First-principles data

* TlGa2ClF6 in Cm: DFT (r2SCAN) energy above the lowest-energy combination of other phases 24 meV atom⁻¹
* BN in P63/mmc, hexagonal: the RPA on formation and cohesion (on PBEsol's orbitals) E_f (RPA) -1.26 eV atom⁻¹, RPA atomization energy per atom 6.42 eV atom⁻¹; vs lab value: formation enthalpy = -250 kJ/mol (298 K, NIST-JANAF thermochemical tables), cohesive energy = 6.6 eV per atom (hexagonal)